Simulation summary

PET-OMat-S (machine-learned potential) run on CuSe (space group P4/nmm) (remark: doubtful: it includes the strain energy of another functional's geometry) finished: formation energy per atom = -0.1 eV/atom [lab value: CuSe (P63/mmc): formation enthalpy = -39.6 kJ/mol (at 298 K, by calorimetry)]
PBE+D3(BJ) run on rock-salt lanthanum phosphide, biaxially strained by +3% in the (001) plane, cell otherwise fixed finished: energy relative to the unstrained structure = 28.50 meV per atom, average in-plane stress (σxx + σyy)/2 (tensile > 0) = 5.212 GPa
optB88-vdW run on Ba3PbS4 (space group Pm-3m) (remark: without LO-TO splitting) finished: top zone-centre optical mode = 193 cm^-1
PET-OMat-S (machine-learned potential) run on In8P3As5 (space group Amm2, no. 38) finished: elastic Debye temperature θD = 254.6 K
PBE+D3(BJ) run on GeSbSe (space group Pnna, no. 52), biaxially strained by +1.5% in the (001) plane, cell otherwise fixed finished: nearest-neighbor distance averaged over all atoms = 2.502 Å, d_min(Se–first shell) = 2.406 Å, longest center-to-vertex distance in the Se coordination polyhedron = 2.415 Å
SevenNet-l3i5 (machine-learned potential) run on PtSi5C5Sn (space group P3m1, no. 156) finished: bulk modulus K = 180 GPa
PBEsol run on Zr2CH (space group R-3m, no. 166) finished: formation energy per atom = -0.8 eV/atom
SevenNet-0 (machine-learned potential) run on Na2TaNbO6 (space group P4/mmm, no. 123) finished: bulk modulus K = 186 GPa
PBE run on HfMoSi (space group Pnma, no. 62), strained +6.75% in shear between [010] and [001] finished: near-Fermi-level density of states (DOS, window half-width ≈ 0.4 eV) = 0.435 states/eV per atom
PBEsol run on Ag6GaBi (space group Pmm2), -2.25% biaxial strain in the (001) plane, other dimensions held finished: near-Fermi-level density of states (DOS, window half-width ≈ 0.2 eV) = 0.283 states/eV per atom, average in-plane stress (σxx + σyy)/2 (tensile > 0) = -5.010 GPa
LDA run on InGaSb2 (space group P3m1, no. 156) finished: V/N = 30 Å³ per atom
LDA run on Pb4Ti2Sb2O13 (space group Imm2) (remark: doubtful) finished: hole effective mass mh* harmonically averaged over directions = 0.857 m_0
r2SCAN run on Cd4SeTe3 (space group Pmm2) finished: electron effective mass m* = 0.09 m_0
HSE06@PBE run on AgNO2 (silver nitrite) (space group Imm2, no. 44), +1.2% [100] uniaxial strain finished: calculated band gap = 2.8 eV
PBEsol run on FeCoPtNi (space group Pmmm, no. 47), -1% (001) biaxial strain finished: near-Fermi-level density of states (DOS, window half-width ≈ 0.2 eV) = 0.698 states/eV per atom, spin polarisation near the Fermi level = -38.19 %, maximum site-projected spin moment = 2.815 μB, energy relative to the unstrained structure = 2.768 meV per atom, average in-plane stress (σxx + σyy)/2 (tensile > 0) = -3.489 GPa
PBEsol run on insizwaite (platinum dibismuthide) finished: unit cell dimension a = 6.722 Å, crystal density = 13.40 g/cc, nearest-neighbor distance averaged over all atoms = 2.777 Å [lab value: a = 6.702 Å (pyrite), density = 13.526 g/cm³ (pyrite, 298 K)]
LDA (VWN) run on RuCoNi2 (space group F-43m, no. 216), in the unit cell of MnCoNi2 finished: calculated band gap = 0.0 eV
LDA run on Fe3Co5 (space group Pmm2, no. 25), +1.6% (010) biaxial strain (remark: doubtful) finished: near-Fermi-level density of states (DOS, window half-width ≈ 0.2 eV) = 1.690 states/eV per atom, spin polarisation near the Fermi level = 21.94 %, maximum site-projected spin moment = 1.586 μB
PBE run on Ca6PSbCl6 (space group P4/mmm), on the lattice of Ca6PAsCl6 finished: calculated Eg (direct) = 1.616 eV
HSE06 run on Pb2ZrTiO6 (PZT 50/50) (space group I4mm, no. 107) finished: calculated band gap = 3.4 eV
PET-OMat-S (machine-learned potential) run on In3GaPAs3 (space group Pmm2), -1.5% uniaxial strain along [100] finished: V/N = 27 Å³ per atom
PBE run on Ge3Si3N8 (space group Pm), -1.5% uniaxial strain along [100] finished: energy relative to the unstrained structure = 2.006 meV per atom, uniaxial normal stress (compression negative) = -3.546 GPa
LDA run on ilmenite-type magnesium metagermanate (space group R-3, no. 148), -0.75% [11-20] uniaxial strain finished: V/N = 9 Å³ per atom [lab value: unstrained MgGeO3 (R-3): volume = 9.67 Å³/atom (diffraction)]
EAM (force field) run on PdAuAg6 (space group P4/mmm, no. 123), -0.8% (001) biaxial strain finished: energy relative to the unstrained structure = 0.648 meV per atom, average in-plane stress (σxx + σyy)/2 (tensile > 0) = -0.802 GPa
PET-OMat-S+D3(BJ) (machine-learned potential) run on Zn2SeTe (space group P-4m2, no. 115) finished: formation energy per atom = -0.5 eV/atom
PBE+D3(BJ) run on trigonal selenium (space group P3221, no. 154), -1% (11-20) biaxial strain (remark: without LO-TO splitting) finished: top zone-centre optical mode = 206 cm^-1 [lab value: unstrained Se (trigonal, P3121): highest zone-centre phonon = 233 cm⁻¹ (vibrational spectroscopy)]
HSE06@PBE run on W3MoSe6Te2 (space group P3m1, no. 156), -1.5% (0001) biaxial strain finished: calculated band gap = 1.0 eV
MACE-MPA-0 (machine-learned potential) run on MnFePd3Pt3 (space group P2/m, no. 10) finished: bulk modulus K = 194 GPa
WC run on LaAsIn2O6 (space group P-3m1) finished: hole effective mass mh* harmonically averaged over directions = 2.232 m_0
MACE-MPA-0 (machine-learned potential) run on RuNiAl2 (space group Fm-3m) finished: formation energy per atom = -0.7 eV/atom
PBEsol run on GaN (gallium nitride), +2% (0001) biaxial strain finished: unit cell dimension a = 3.246 Å, unit-cell parameter c = 5.134 Å, crystal density = 5.937 g/cc, nearest-neighbor distance averaged over all atoms = 1.958 Å, d_min(Ga–first shell) = 1.958 Å, longest center-to-vertex distance in the Ga coordination polyhedron = 1.970 Å [lab value: GaN (wurtzite, P63mc): a = 3.189, c = 5.186 Å (single crystal, 5e+19 carriers per cm³, 298 K, high-pressure grown platelets); unstrained GaN (P63mc): density = 6.15 g/cm³ (298 K)]
r2SCAN run on PbSrGe2O6 (space group P4/mmm, no. 123) finished: Voigt–Reuss–Hill shear modulus = 128.2 GPa, Young's modulus (Voigt–Reuss–Hill average) = 314.8 GPa, C11 = 316.3 GPa, C12 = 131.1 GPa, C13 = 131.7 GPa